Simulation summary

Formula  Symmetry  Case  Functional  Remark  Result  lab value
chalcopyrite AgAlS2  -  -  SCAN  -  calculated direct band gap 2.468 eV  band gap = 3.19 eV (single crystal, 300 K, thermoreflectance)
Ca2ScNbO6  R-3  -  DFT-LDA  doubtful: it includes the strain energy of another functional's geometry  enthalpy of formation -3.50 eV per atom  -
Heusler FeCo2Ge  Fm-3m  +1.6% uniaxial strain along [111]  HISS  -  volume per atom 11.7 Å3/atom  -
MgZn2O3  P3m1  ε_biax = +3% in the (0001) plane  r2SCANh  -  calculated bandgap energy 2.57 eV  MgZn2O3 (alloy, P63mc): band gap = 3.99 eV (film, optical transmission)